Computed values

MACE-MPA-0 (machine-learned potential) run on CsCuZnSe2 (No. 67) finished: mean atomic volume = 29.6 A^3/atom
r2SCAN meta-GGA run on Cu6SiO8 (No. 216) finished: mean atomic volume = 14.3 A^3/atom
HSE06+D3 run on SeO2 (selenium(IV) oxide) (No. 26), +1% biaxial strain in the (010) plane finished: mean atomic volume = 15.1 A^3/atom [experiment: unstrained SeO2 (P42/mbc): volume = 14.65 Å³/atom (173 K, diffraction)]
MACE-MPA-0 (machine-learned potential) run on MnS2 (manganese disulphide) (No. 227) finished: mean atomic volume = 18.8 A^3/atom [experiment: MnS2 (Pa-3): volume = 18.76 Å³/atom (diffraction)]
HSE06 hybrid DFT run on Cu2CdSiTe4 (No. 5) finished: mean atomic volume = 28.4 A^3/atom
HSE06 hybrid DFT run on MgCdSeTe (No. 160) finished: mean atomic volume = 30.8 A^3/atom
MACE-MPA-0 (machine-learned potential) run on Hf4Zr2FeAs2 (No. 38), -3% uniaxial strain along [010] finished: mean atomic volume = 18.7 A^3/atom
r2SCAN+rVV10 run on Zr2BiAs (No. 166) finished: mean atomic volume = 23.2 A^3/atom